{"formula": "Hf2N2O", "sg": "I4/mmm", "case": "at 4.5 GPa", "xc": "DFT (LDA)", "calculated electronic band gap [eV]": 1.9}
{"formula": "WSSe", "sg": "Cm, No. 8", "case": "+1.5% uniaxial strain parallel to [010]", "xc": "HSE06@PBE", "calculated electronic band gap [eV]": 1.3, "measured": "WSSe (P3m1): optical gap = 1.84 eV (film, 1 layer, photoluminescence band centre)"}